Computed values

Crystal, Space group, System, measured, Method, Remark, Result
Pb2Ge2C, Cm, -, -, PET-OMAD-S (machine-learned potential), -, lowest optical phonon at the zone centre (negative if imaginary) 19.54 cm⁻¹
LiAgClBr, P4/mmm, "(100) biaxial strain, ε∥ = +2.4%, ε⊥ = 0", -, PBE+D3, -, calculated band gap 1.1 eV
HfNbTi2Si4, Pmmm, +1.6% biaxial strain in the (100) plane, -, PET-OMat-S (machine-learned potential), -, volume 16 Å³/atom
ordered ZnS0.4Se0.4Te0.2, R3m, -, -, DFT (LDA), -, volume 22 Å³/atom
layered perovskite Na2La2Ti3O10, -, under an applied pressure of 8 GPa, Na2La2Ti3O10 (I4/mmm) at ambient pressure: band gap 3.5 eV (powder), DFT-HSE06, -, calculated smallest direct gap 3.707 eV
fluorite-type PtGa2, -, -, -, DFT-PBE, -, bulk modulus 110 GPa
Y2InGaO6, P-6m2, +2% biaxial strain in the (0001) plane, -, HSE06@PBE, -, calculated band gap 3.9 eV
Nb2CSi, R-3m, -, -, DFT-PBE, -, lattice constant a 3.179 Å; lattice constant c 19.55 Å; density 6.576 g/cm³; mean distance to the nearest neighbour 2.331 Å
Zr3Ge3N8, C2, (100)-plane biaxial strain: +0.5%, -, DFT-r2SCAN, -, "hole mass (harmonic mean over directions) 1.049 m_e; energy relative to the unstrained cell 0.298 meV/atom; mean in-plane stress, positive in tension 0.855 GPa"
GaSe, -, sheet, -, PBE+D3, -, electron affinity 3.9 eV
ditantalum pentoxide (Ta2O5), Cm, "ε_[001] = +1.6%, uniaxial", "unstrained Ta2O5 (α, tetragonal): density 8.37 g/cm³", DFT-PBE, -, lattice constant a 12.76 Å; lattice constant b 7.058 Å; lattice constant c 7.324 Å; density 7.896 g/cm³; mean distance to the nearest neighbour 1.953 Å; shortest distance from Ta to its first shell of neighbours 1.872 Å
zinc-blende GaSb, F-43m, -, -, PBEsol+D3(BJ), -, volume 28 Å³/atom
Pb2TiSnO6, Pmm2, -, -, optB88-vdW, -, electron effective mass 0.55 m_e
ordered Mg0.5Zn0.5O, Pmn21, (001)-plane biaxial strain: +1%, "Mg0.5Zn0.5O (alloy): band gap 4.5 eV (film, metastable solid solution)", HSE06@PBE, -, calculated band gap 3.7 eV
PtZrTiS6, -, "2D sheet, in-plane εxx = εyy = +1.5%", -, GFN1-xTB (tight binding), -, "hole mass (harmonic mean over directions) 0.723 m_e; energy relative to the unstrained cell 3.236 meV/atom; mean in-plane stress, positive in tension 0.928 N/m"
Cr2Tl, I4/mmm, (001)-plane biaxial strain: +1.5%, -, DFT-PBE, -, calculated band gap 0.0 eV
zinc-blende Sn0.5Si0.5, -, (111)-plane biaxial strain: -4.5%, -, MS2, -, calculated band gap 0.3 eV
W4FeNiB4, C2/m, -, -, DFT-PBEsol, -, lattice constant a 8.401 Å; lattice constant b 3.165 Å; lattice constant c 8.392 Å; density 14.60 g/cm³; mean distance to the nearest neighbour 2.089 Å; β of the conventional cell 114.4 °
InCuGa2O4, P-6m2, -, -, PET-OMAD-S (machine-learned potential), -, lowest optical phonon at the zone centre (negative if imaginary) 47.64 cm⁻¹
Ba2SrTi3O9, P4/mmm, "ε_[100] = -3%, uniaxial", -, DFT-r2SCAN, -, volume 12 Å³/atom
cubic PbHfO3, Pm-3m, -, PbHfO3 (Pbam): volume 13.97 Å³/atom (diffraction), PBE+rVV10L, -, volume 14 Å³/atom
HfW3Si4, Pmm2, -, -, DFT-PBEsol, -, density of states within about 0.2 eV of the Fermi level 0.413 states/eV per atom
Cu2AsCl, P-6m2, under an applied pressure of 8 GPa, -, PBE+D3(BJ), -, lattice constant a 3.987 Å; lattice constant c 14.96 Å; density 5.745 g/cm³; mean distance to the nearest neighbour 2.262 Å; shortest distance from Cu to its first shell of neighbours 2.302 Å; longest distance from Cu to its first shell of neighbours 2.495 Å
ZnCdIn4O8, F-43m, -, -, DFT-r2SCAN, -, calculated band gap 1.7 eV
Ge3Si3N8, Cc, -0.75% biaxial strain in the (001) plane, -, MACE-MPA-0 (machine-learned potential), -, volume 12 Å³/atom
ordered NiGe0.5Si0.5, Pmm2, "ε_[001] = +1.6%, uniaxial", -, DFT (LDA), -, calculated band gap 0.0 eV
argutite (germanium(IV) oxide), -, under an applied pressure of 9 GPa, -, vdW-DF-cx, doubtful: the differences between the cells may be largely numerical noise or rounding, lowest optical phonon at the zone centre (negative if imaginary) 53.46 cm⁻¹
LiC, Immm, -2.4% biaxial strain in the (001) plane, -, DFT-PBEsol, -, static dielectric constant 6
ZrSn3S8, -, "2D sheet, in-plane εxx = εyy = -1.2%", -, DFT-PBE, -, electron effective mass 0.33 m_e
Bi3SbS6, -, sheet, -, DFT-r2SCAN, doubtful, ionization potential 6.3 eV
SrAl2PbO6, R32, -, -, PBE0, -, calculated band gap 1.6 eV
cubic disilver oxide, -, (001)-plane biaxial strain: -1%, "unstrained Ag2O (Pn-3m): highest zone-centre phonon 540 cm⁻¹ (powder, 300 K, far-infrared absorption)", PET-OMat-S (machine-learned potential), without LO-TO splitting, highest zone-center phonon 525 cm-1